Simulation summary

- orthorhombic LiTa3N4 [Pmma]: DFT (r2SCAN) crystal density 12.52 g/cm3, formation energy with respect to competing phases 14 meV atom⁻¹, energy of cohesion 6.94 eV atom⁻¹, N(EF) 0.06 per eV per atom
- monoclinic Ti2Nb3Te4 [C2/m], without spin polarization: DFT (r2SCAN) crystal density 7.45 g/cm3, energy of cohesion 4.82 eV atom⁻¹, N(EF) 0.486 per eV per atom
- rhombohedral ScTaMn4 [R3m]: DFT (r2SCAN) bulk modulus 65 GPa
- CsNa2YBi2 [Pbcm]: DFT (r2SCAN) E_f -0.7 eV atom⁻¹
- trigonal diindium trisulfide [P-3m1]: r2SCAN+rVV10 computed bandgap energy 1.2 eV [experiment: In2S3 (I41/amd): band gap 2.12 eV (powder, optical characterisation)]
- monoclinic BiRuO4 [P2_1/c]: DFT (r2SCAN) energy of the lowest non-altermagnetic order relative to the lowest altermagnetic order -8.7 meV per magnetic atom
- tetragonal Mn2RuO6(211) slab [P4_2/mnm]: DFT (r2SCAN) surface energy 1.6 J/m^2
- hexagonal LiNiN [P-6m2], double counting: fixed, bands: r2scan, kelvin: 600: r2SCAN+DMFT at 600 K with a fixed double counting magnetic-ion share of the DMFT DOS at the gap edge where that share is smaller (0 if gapless or if a wide band sets the gap) 0.00 %
- Ge7O23H18 [R3]: HSE06+D3 V/N 10 Å³/atom
- monoclinic ErNi2ScO5 [P2_1/c]: r2SCAN+U (remark: 4f levels left out) computed direct gap Eg^dir 3.53 eV
- KMn3Fe2O8(OH)3 [P63/m]: r2SCAN+U crystal density 4.27 g/cm3
- tetragonal BaHfSnTe5 [I4/mmm]: DFT (r2SCAN) (remark: the magnetic order is undecided) net magnetic moment μ 0.0 μB/atom